Computed values

formula; space group; system; method; remark; volume [Å3/atom]; lab value
NaInSe₂; R3̄m; -; r2SCAN+D4; -; 24; volume 23.79 Å³/atom (diffraction)
Li₄H₃Cl; Pm3̄m; -; DFT-PBEsol; -; 11; -
MgAl2GeN4; I-4; -; vdW-DF-cx; -; 11; -
Ir₂CS; P6₃/mmc; -; DFT-r2SCAN; -; 13; -
body-centered cubic wolfram; -; -; DFT-PBEsol; -; 16; volume 15.85 Å³/atom (298 K, diffraction)
rock-salt PbSe; Fm-3m; -0.8% biaxial strain in the (001) plane; DFT (LDA); -; 27; unstrained PbSe (Fm-3m): volume 28.45 Å³/atom (120 K, diffraction)
rock-salt barium monotelluride; -; at 1 GPa; PET-OMAD-S (machine-learned potential); -; 41; BaTe (Fm-3m) at ambient pressure: volume 42.62 Å³/atom (diffraction)
2H-stannic sulfide; -; biaxially strained by +1% in the (0001) plane; PBE+D3(BJ); -; 23; -
tetragonal lead titanium oxide; P4mm; -; SevenNet-0 (machine-learned potential); doubtful: it relaxed to a cell whose proportions differ from the given one's by over 8%; 14; volume 12.62 Å³/atom (298 K, diffraction)
zinc-blende boron monophosphide; F4̄3m; -; DFT-PBEsol; -; 12; volume 11.68 Å³/atom (diffraction)
zinc-blende InAs; F-43m; at 3 GPa; GFN1-xTB (tight binding); -; 27; InAs (F-43m) at ambient pressure: volume 27.79 Å³/atom (diffraction)
Al; Fm-3m; -; EAM (force field); -; 17; volume 16.60 Å³/atom (diffraction)
C15 CaPt2; Fd-3m; -; PET-OMat-S (machine-learned potential); -; 19; -
GaBNP; P3m1; -3% biaxial strain in the (0001) plane; CHGNet 0.3.0 (machine-learned potential); -; 12; -
TaTiC₂; P4̄m2; -; DFT-r2SCAN; -; 14; -
rock-salt scandium monosulphide; -; -; DFT (LDA); -; 17; volume 17.23 Å³/atom (diffraction)